BaSrHf2Au4Bi4 [R3m] by DFT-PBEsol => density 10.86 g/cm³, mean distance to the nearest neighbour 2.893 Å, lattice constant a 4.675 Å, lattice constant c 53.44 Å, mean distance from the Au site to its first shell of neighbours 2.903 Å
Mg1 Se2 Sn1 [P4mm] by rev-vdW-DF2 => density 4.574 g/cm³, mean distance to the nearest neighbour 2.685 Å, lattice constant a 5.153 Å, lattice constant c 4.114 Å, mean distance from the Se site to its 4 nearest neighbours 2.770 Å
Mn3Sb [Pm-3m] by DFT-PBEsol => density 8.962 g/cm³, mean distance to the nearest neighbour 2.658 Å, lattice constant a 3.759 Å, mean distance from the Mn site to its 12 nearest neighbours 2.658 Å
Al6 As1 P5 [C222] by DFT-PBEsol => density 2.603 g/cm³, mean distance to the nearest neighbour 2.375 Å, lattice constant a 5.503 Å, lattice constant b 16.50 Å, lattice constant c 5.503 Å, mean distance from the Al site to its 4 nearest neighbours 2.383 Å
Al2 O6 Sr1 Zr1 [R32] by DFT-PBEsol => density 5.359 g/cm³, mean distance to the nearest neighbour 1.956 Å, lattice constant a 5.261 Å, lattice constant c 12.75 Å, mean distance from the Sr site to its 12 nearest neighbours 2.651 Å
WVS3Te [P3m1] by PBE+D3(BJ) => density 6.913 g/cm³, mean distance to the nearest neighbour 2.436 Å, lattice constant a 3.243 Å, lattice constant c 12.09 Å, mean distance from the V site to its 6 nearest neighbours 2.370 Å
InGaAl2As2Sb2 [Cc] by DFT-PBE => density 4.660 g/cm³, mean distance to the nearest neighbour 2.566 Å, lattice constant a 12.11 Å, lattice constant b 8.625 Å, lattice constant c 8.624 Å, β of the conventional cell 90.24 °
CrVO4-type VPO4 [Cmcm] by DFT-PBEsol (remark: not the ground state) => density 3.796 g/cm³, mean distance to the nearest neighbour 1.607 Å, lattice constant a 5.207 Å, lattice constant b 7.813 Å, lattice constant c 6.277 Å, mean distance from the V site to its 6 nearest neighbours 2.019 Å [experiment: a = 5.232, b = 7.774, c = 6.285 Å (diffraction, on the paper's own axes)]
Al1 Br1 Cu1 I3 [Cm] by PBE+D3(BJ) => density 5.191 g/cm³, mean distance to the nearest neighbour 2.654 Å, lattice constant a 13.15 Å, lattice constant b 3.893 Å, lattice constant c 7.002 Å, β of the conventional cell 100.3 °
Hf1 O8 Si3 [P3m1] by DFT (LDA) => density 2.774 g/cm³, mean distance to the nearest neighbour 1.631 Å, lattice constant a 5.412 Å, lattice constant c 9.223 Å, mean distance from the Hf site to its 4 nearest neighbours 1.891 Å
L12 YPt3 [Pm-3m] by DFT-PBEsol => density 16.73 g/cm³, mean distance to the nearest neighbour 2.871 Å, lattice constant a 4.060 Å, mean distance from the Y site to its 12 nearest neighbours 2.871 Å [experiment: a = 4.069 Å (diffraction)]
NiPt [P-6m2] by DFT-PBEsol => density 16.14 g/cm³, mean distance to the nearest neighbour 2.605 Å, lattice constant a 2.682 Å, lattice constant c 4.191 Å, mean distance from the Pt site to its 12 nearest neighbours 2.644 Å
1T-SnSe2 [P-3m1] by PBE+D3(BJ) => density 5.987 g/cm³, mean distance to the nearest neighbour 2.731 Å, lattice constant a 3.841 Å, lattice constant c 6.004 Å, mean distance from the Se site to its 3 nearest neighbours 2.731 Å [experiment: density = 6.01 g/cm³ (trigonal), a = 3.81, c = 6.14 Å (single crystal)]
Al1 Cu2 Ta1 [P4mm] by DFT-PBE => density 9.770 g/cm³, mean distance to the nearest neighbour 2.595 Å, lattice constant a 2.851 Å, lattice constant c 7.004 Å, mean distance from the Ta site to its 14 nearest neighbours 2.916 Å
Al1 Te8 V4 [F-43m] by DFT-PBE => density 6.040 g/cm³, mean distance to the nearest neighbour 2.662 Å, lattice constant a 11.12 Å, mean distance from the Te site to its first shell of neighbours 2.757 Å
SnGe2O6 [C2] by DFT-PBEsol => density 4.525 g/cm³, mean distance to the nearest neighbour 1.775 Å, lattice constant a 9.100 Å, lattice constant b 4.943 Å, lattice constant c 5.874 Å, β of the conventional cell 90.12 °
Ba1 C1 Ge1 O1 [P3m1] by PBE+D3(BJ) => density 5.584 g/cm³, mean distance to the nearest neighbour 2.094 Å, lattice constant a 3.527 Å, lattice constant c 6.567 Å, mean distance from the Ba site to its 3 nearest neighbours 2.406 Å
Al1 Au1 Ga1 [F-43m], ε_biax = +4.5% in the (001) plane by DFT-PBEsol => density 8.676 g/cm³, mean distance to the nearest neighbour 2.639 Å, shortest distance from Ga to its first shell of neighbours 2.639 Å, longest distance from Ga to its first shell of neighbours 2.639 Å, strain normal to the (001) plane -5.717 %
rock-salt LaN [Fm-3m] by DFT-PBE => density 6.795 g/cm³, mean distance to the nearest neighbour 2.653 Å, lattice constant a 5.307 Å, mean distance from the La site to its 6 nearest neighbours 2.653 Å [experiment: density = 6.73 g/cm³, a = 5.295 Å (NaCl type)]
ZrTiO4 [I-4m2] by DFT-PBEsol => density 4.400 g/cm³, mean distance to the nearest neighbour 1.980 Å, lattice constant a 3.887 Å, lattice constant c 10.15 Å, mean distance from the Zr site to its 6 nearest neighbours 2.074 Å [experiment: ZrTiO4 (orthorhombic, Pbcn): density = 5.06 g/cm³]
HfMoCo4 [F-43m] by DFT-PBEsol => density 11.56 g/cm³, mean distance to the nearest neighbour 2.480 Å, lattice constant a 6.643 Å, mean distance from the Hf site to its 16 nearest neighbours 2.784 Å
Mo1 Nb1 Se6 Sn1 [P3m1] by rev-vdW-DF2 => density 6.378 g/cm³, mean distance to the nearest neighbour 2.631 Å, lattice constant a 3.575 Å, lattice constant c 18.38 Å, mean distance from the Nb site to its 6 nearest neighbours 2.628 Å
Au5 Zn1 [R32] by DFT-PBEsol => density 17.58 g/cm³, mean distance to the nearest neighbour 2.849 Å, lattice constant a 4.946 Å, lattice constant c 14.05 Å, mean distance from the Zn site to its 12 nearest neighbours 2.858 Å
ordered Al0.25Ga0.75Bi [P-43m] by DFT-PBEsol => density 6.994 g/cm³, mean distance to the nearest neighbour 2.743 Å, lattice constant a 6.337 Å, mean distance from the Bi site to its 4 nearest neighbours 2.744 Å